DFT results

## EuZnSi [P63/mmc]
DFT (PBEsol) results
volume: 20.7 Å³ per atom
observed: volume = 23.02 Å³/atom (diffraction)

## Cu₂GeSTe₂ [Imm2]
r2SCAN meta-GGA results
volume: 23.8 Å³ per atom

## NiSnBi2 [P3m1]
MACE-MPA-0 (machine-learned potential) results
volume: 31.7 Å³ per atom

## rock-salt ZnS [Fm-3m]
r2SCAN meta-GGA results
volume: 16.2 Å³ per atom
observed: ZnS (10-layer polytype, P63mc): volume = 19.76 Å³/atom (diffraction)

## trigonal BaSi2 [P-3m1]
SevenNet-l3i5 (machine-learned potential) results
volume: 25.9 Å³ per atom
observed: volume = 25.20 Å³/atom (diffraction)

## LiCoIrSi [R-3m], 2 + 2 superlattice
DFT (PBEsol) results
volume: 11.0 Å³ per atom

## CdO [Fm3̄m]
DFT (PBEsol) results
volume: 12.9 Å³ per atom
observed: volume = 12.94 Å³/atom (diffraction)

## Ti₈CoIr [P4/m], m/n superlattice, m = 1, n = 1
SG4 results
volume: 15.2 Å³ per atom